First-principles data

crystal; symmetry; case; method; volume per atom [A^3/atom]; expt.
Ca3In2Ga; Cmmm; -; BEEF-vdW; 28.3; -
Sc2HfAlC; P4/mmm; -; DFT-PBEsol; 17.5; -
In3GaAl2N6; P3m1; under biaxial strain of -1.2% in the (0001) plane; AM05; 12.9; -
Ba10CaLa; I4/mmm; under biaxial strain of +1% in the (100) plane; DFT-PBEsol; 54.5; -
hexagonal cadmium(II) selenide; -; under biaxial strain of -1% in the (11-20) plane; PET-OMat-S (machine-learned potential); 29.6; unstrained CdSe (P63mc): volume 28.05 Å³/atom (diffraction)
LaAgAu3; Imm2; -; DFT-PBEsol; 20.9; -
Ba2AgO4; I4/mmm; -; SevenNet-l3i5 (machine-learned potential); 17.1; -
Ga5AlSb5As; P3m1; -; DFT-PBEsol; 27.5; -
NaCeS2; R-3m; -; DFT (r2SCAN); 24.9; -
ordered Mg0.5Hg1.5La; P4/mmm; -; PET-OMAD-S (machine-learned potential); 25.3; -
Ti3Zn2In; P4/mmm; -; DFT (r2SCAN); 16.4; -
CsRbLi3Br5; Cm; -; BEEF-vdW; 31.9; -
PSeCl; P3m1; -; PBEsol+D3; 21.5; -
ZrWSi; Pnma; -; DFT (r2SCAN); 16.8; -
SiSe2; C2221; -; DFT-PBEsol; 27.9; SiSe2 (Ibam): volume 28.25 Å³/atom (diffraction)
VCo; P2/m; -; hybrid DFT (HSE06); 11.3; -